Calculations on Ba2AlGaSn2H2 (space group P3m1) with DFT-HSE06 yield a computed energy band gap of 1.0 eV.
Calculations on tetragonal Ge (space group No. 96) (-1.5% biaxial strain in the (100) plane) with DFT-PBEsol yield a computed direct band gap of 0.383 eV.
With LAK, we obtain for PtNi3Ge2 (space group P-6m2) (remark: doubtful: it includes the strain energy of another functional's geometry) a heat of formation of -0.1 eV per atom.
With DFT-r2SCAN, we obtain for K2NiF4-type Ba₂SnO₄ (at 3 GPa) a cell volume per atom of 16 Å^3/atom. In the lab, Ba2SnO4 (I4/mmm) at ambient pressure shows a volume of 16.17 Å³/atom (diffraction).
Calculations on monoclinic Cr1 Pd1 Se4 (space group No. 10) (spins alternating (001) planes) with rev-vdW-DF2 yield a crystal density of 6.523 g/cm3 and an average nearest-neighbour interatomic distance of 2.492 Å.
Calculations on tetragonal Co2 Ge2 Nb1 (space group No. 127) with DFT-r2SCAN (remark: doubtful) yield a mean density of states in a window of roughly ±0.2 eV centred on E_F of 0.756 states/eV per atom.
With MEAM (force field), we obtain for orthorhombic Co7 Fe1 (space group No. 47) a lowest zone-center optical phonon frequency (negative if imaginary) of 101.2 cm-1.
With GLLB-SC, we obtain for orthorhombic CH₃Cl₃Sn (space group No. 62) (+1.2% shear strain between [001] and [010]) a direction-averaged hole mass m_h (harmonic mean) of 1.531 m_e.
Calculations on ZnTa4In5 (space group P4/mmm) with DFT-PBEsol yield a lowest zone-center optical phonon frequency (negative if imaginary) of -32.61 cm-1.
With DSH, we obtain for cubic Cr2 Mg1 O4 (space group No. 227) (remark: not the ground state) a largest atomic spin magnetic moment of 2.960 μ_B. Measurements on it find an ordered moment of 2.2 μB (spinel, for Cr).
With DFT-r2SCAN, we obtain for orthorhombic Rb2 S2 Zn1 (space group No. 72) a heat of formation of -1.3 eV per atom.
With DFT-r2SCAN, we obtain for cubic Hf3 Pt1 (space group No. 223) a heat of formation of -0.6 eV per atom.
With DFT (LDA), we obtain for tetragonal ordered Mg₀.₅Cd₀.₅O (space group No. 123) a computed direct band gap of 2.031 eV.
With DFT-r2SCAN, we obtain for monoclinic Ag2 Na1 S3 Se1 V1 (space group No. 8) a bulk modulus of 14 GPa.
Calculations on orthorhombic Re1 Ta1 Te4 (space group No. 51) with rev-vdW-DF2 yield a cell volume per atom of 26 Å^3/atom.
With DFT-r2SCAN, we obtain for hexagonal Bi2 Cu1 Zr6 (space group No. 189) a lowest zone-center optical phonon frequency (negative if imaginary) of 79.38 cm-1.